C₂₄H₂₃BrO₃ (P1, triclinic) was studied in r2SCAN+rVV10, where its calculated Eg (direct) equals 2.96 eV.
Within HSE, BeRe2O8 (P-3m1) is found to have a calculated Eg (direct) of 5.23 eV, a calculated band gap including spin-orbit coupling of 5.15 eV and a calculated lowest direct energy gap with spin–orbit effects of 5.21 eV.
h-thulium orthoferrite was studied in HSE (remark: 4f levels left out), where its calculated Eg (direct) equals 3.05 eV.
francium cadmium chloride (FrCdCl₃) (Pm-3m, cubic) was studied in HSE, where its calculated Eg (direct) equals 3.66 eV, its calculated band gap including spin-orbit coupling equals 3.14 eV and its calculated lowest direct energy gap with spin–orbit effects equals 3.48 eV.
sodium cerium arsenide (Na₂CeAs₂) (P-3m1, trigonal) was studied in HSE, where its calculated Eg (direct) equals 1.58 eV and its calculated band gap including spin-orbit coupling equals 1.09 eV.
Within HSE, silver rhodium fluoride (AgRhF₆) (P-1, triclinic) is found to have a calculated Eg (direct) of 1.58 eV.
Within HSE, ordered InTe₀.₇₅Se₀.₂₅ (Pmn2₁, orthorhombic) is found to have a calculated Eg (direct) of 0.77 eV, a calculated band gap including spin-orbit coupling of 0.45 eV and a calculated lowest direct energy gap with spin–orbit effects of 0.75 eV.
In the lab, As2O3 (P21/c) shows a band gap of 4.0 eV (monoclinic). claudetite I (arsenious oxide) was studied in r2SCAN+rVV10, where its calculated Eg (direct) equals 3.34 eV.
Measurements on Cd0.5Zn0.5S0.5Se0.5 (wurtzite, P63mc) find a band gap of 2.43 eV (film, 300 K, optical transmission) and a band gap of 2.45 eV (film, 300 K, optical transmission). CdZnSeS (P3m1) was studied in HSE, where its calculated Eg (direct) equals 1.66 eV, its calculated band gap including spin-orbit coupling equals 1.52 eV and its calculated lowest direct energy gap with spin–orbit effects equals 1.52 eV.
ZnV3O8 (P21/m) was studied in HSE, where its calculated Eg (direct) equals 2.11 eV.
Ba₃La₃Ti₄NbO₁₈ (R3m, rhombohedral) was studied in HSE, where its calculated Eg (direct) equals 3.99 eV and its calculated band gap including spin-orbit coupling equals 3.98 eV.
Within HSE, rubidium indium sulfide (Rb₃InS₃) (C2/m, monoclinic) is found to have a calculated Eg (direct) of 3.46 eV and a calculated band gap including spin-orbit coupling of 3.41 eV.
copper plutonium fluoride (CuPuF₅) (C2/c, monoclinic) was studied in HSE, where its calculated Eg (direct) equals 0.80 eV.
Sr3CeNp2N6 (C2/m) was studied in HSE, where its calculated Eg (direct) equals 1.19 eV.
cesium manganese indium bromide (CsMnIn₂Br₅) (I4/mcm, tetragonal) was studied in HSE, where its calculated Eg (direct) equals 3.12 eV.
ordered CdSe₀.₂₅S₀.₇₅ (Pmn2₁, orthorhombic) was studied in HSE, where its calculated Eg (direct) equals 2.04 eV and its calculated band gap including spin-orbit coupling equals 2.00 eV.
Ba₂HgZnO₂Se₂ (P3m1, trigonal) was studied in r²SCAN, where its calculated Eg (direct) equals 1.37 eV and its calculated band gap including spin-orbit coupling equals 1.27 eV.
pyrochlore Sn₂Ta₂O₇ was studied in GW (G0W0 from r2SCAN), where its calculated Eg (direct) equals 2.78 eV, its renormalisation factor Z at the valence-band maximum equals 0.76, its quasiparticle weight at the conduction band minimum equals 0.77, its calculated band gap including spin-orbit coupling equals 2.59 eV and its calculated lowest direct energy gap with spin–orbit effects equals 2.61 eV.
Within HSE, cesium beryllium vanadium chloride (CsBe₂VCl₈) (R-3, rhombohedral) is found to have a calculated Eg (direct) of 2.77 eV.
scandium protactinium sulfide (ScPaS₃) (Cmcm, orthorhombic) was studied in HSE, where its calculated Eg (direct) equals 0.84 eV.
Within HSE, barium cadmium uranium sulfide (Ba₃CdU₂S₉) (P-3m1, trigonal) is found to have a calculated Eg (direct) of 2.02 eV.
Within r2SCAN+rVV10, Hg₂AsBr (Pmma, orthorhombic) is found to have a calculated Eg (direct) of 0.63 eV and a calculated band gap including spin-orbit coupling of 0.69 eV.
sodium chromium rhodium selenide (Na₃CrRh₂Se₆) (C2/m, monoclinic) was studied in HSE, where its calculated Eg (direct) equals 1.86 eV.
Within HSE, Tl₂AgBr₂Cl (Cmc2₁, orthorhombic) is found to have a calculated Eg (direct) of 3.29 eV, a calculated band gap including spin-orbit coupling of 3.03 eV and a calculated lowest direct energy gap with spin–orbit effects of 3.03 eV.